[PBEsol+D3(BJ)] ZnSiN2(11-20) surface (R3m), 9.3 Å thick: IP = 5.4 eV
[PBEsol] TiGeO4 (Cmmm): cell parameter a = 6.401 Å, cell parameter along the b axis = 6.428 Å, c-axis length = 2.891 Å, ρ = 5.150 g/cm³, mean NN distance = 1.912 Å, minimum atomic pair distance r_min = 1.897 Å
[MACE-MPA-0 (machine-learned potential)] Ca3CTe (Pm-3m), I_Te defect, on 1 of 7 sublattice sites: energy of substitution = 1.4 eV
[r2SCAN] VS2 (P-3m1), sheet, 3-layer: work function = 5.6 eV
[RPBE] CeZr3O8 (Pm-3m): hole conductivity effective mass (directional harmonic mean) = 1.603 mₑ
[PET-MAD-S 1.6 (machine-learned potential)] Sn3PbSeS3 (P4/mmm): G_H = 27.69 GPa, E_Hill = 70.85 GPa, highest Gamma-point phonon wavenumber of the calculated cell = 120.6 cm-1, ν_VRH = 0.280, v_L (polycrystal) = 3.917 km/s, transverse wave speed c_T in a polycrystalline solid = 2.167 km/s
[SevenNet-l3i5+D3(BJ) (machine-learned potential)] monoclinic GeAs (C2/m): atomic volume = 23 A^3/atom
[MACE-MPA-0 (machine-learned potential)] Pt2Si (P-62m): atomic volume = 15 A^3/atom; vs expt.: Pt2Si (I4/mmm): volume = 15.49 Å³/atom (diffraction)
[PET-OMat-S (machine-learned potential)] BaAg2SnSe4(0 0 1) surface (I222), 12.9 Å thick: γ_surf = 0.2 J/m^2
[r2SCAN] MnFePtNi (P4mm), V_Mn^{0} defect, relative to the pure elements, supercell of 32 atoms (remark: doubtful: it includes the strain energy of another functional's geometry): formation energy E_f = 1.6 eV
[TPSS] ordered In0.5Ga0.5Se (R3m), sheet, 1 layer thick (remark: doubtful): conduction band minimum below the vacuum level = 4.3 eV
[RPBE] Mg3SiGe2N6 (P31m): enthalpy of formation = -0.3 eV per atom
[HSEsol] Ti2CrN3(0 1 0) surface (Immm), 8.3 Å thick: calculated energy band gap = 0.0 eV
[PBE] Fe2CoPt(0 1 0) surface (Immm), 4.3 Å thick: γ_surf = 1.9 J/m^2
[r2SCAN+D4] ThB6(3 1 1) surface (Pm-3m), 6.2 Å thick: γ_surf = 2.5 J/m^2
[PBEsol+D3] In3P2As (P3m1), V_As^{0} defect, relative to the pure elements, supercell of 24 atoms (remark: doubtful: it includes the strain energy of another functional's geometry): formation energy E_f = 2.4 eV
[r2SCAN+rVV10] ScTaRu2Si2(1 0 0) surface (Pmn2_1), 6.0 Å thick: work function = 4.5 eV
[HSE06@PBE] Ta2O5(0 1 0) surface (Pmmn), 6.6 Å thick: conduction band minimum below the vacuum level = 3.1 eV; vs expt.: Ta2O5 (phase not stated): electron affinity = 3.2 eV
[r2SCAN+rVV10] H2CuSO5 (P-1), sheet, 2-layer: IP = 7.6 eV
[PBE+D3(BJ)] ordered AgI0.5Br0.5(1 0 0) surface (P4/nmm), 6.4 Å thick (remark: doubtful: it includes the strain energy of another functional's geometry): γ_surf = 0.4 J/m^2
[PET-MAD-S 1.6 (machine-learned potential)] Hf7ZrC4N4 (Fmm2), neutral C vacancy (site 1 of 2), 32-atom cell, from the pure elements: formation energy E_f = 2.3 eV
[revPBE] InTe, (110) film, about 13 Å thick, with Pb for the outermost In: work function = 3.9 eV
[PBE+D3(BJ)] PdAs2 (I4/mmm): density of states within about 0.2 eV of the Fermi energy = 0.411 states/eV per atom, Fermi velocity averaged over the Fermi surface = 7.914 10⁵ m/s
[revTPSS] Yb2SO (P4/mmm): atomic volume = 18 A^3/atom
[r2SCAN] ordered Al0.5In0.5P0.25As0.75 (Pm): highest Gamma-point phonon wavenumber of the calculated cell = 386.5 cm-1, In4PAs3–Al4PAs3 mixing energy (Pm endmembers as reference) = 10.28 meV/atom
[r2SCAN] ThTl3(1 1 1) surface (Pm-3m), 11.0 Å thick: mean NN distance = 3.285 Å, film thickness measured between the outermost atomic centers = 8.717 Å, minimum atomic pair distance r_min = 3.239 Å
[PBE] TiNbInC(11-20) surface (P-6m2), 6.3 Å thick: mean NN distance = 2.297 Å, film thickness measured between the outermost atomic centers = 4.785 Å, minimum atomic pair distance r_min = 2.023 Å
[SevenNet-0 (machine-learned potential)] TaPbSe2(11-20) surface (P-6m2), 5.2 Å thick: γ_surf = 0.5 J/m^2
[PBEsol] beta-MgPd3, Pd_Mg^{0} defect, Pd-rich limit, 32-atom supercell: formation energy E_f = -0.3 eV
[r2SCAN] NaAlSSe (R3m) (remark: doubtful: it includes the strain energy of another functional's geometry): enthalpy of formation = -1.3 eV per atom
[GW (G0W0@PBE)] NaLiTaNbO6 (R3): calculated energy band gap = 4.7 eV
[LDA] rutile VO2(1 0 0) surface (P4_2/mnm), 4.5 Å thick: γ_surf = 1.2 J/m^2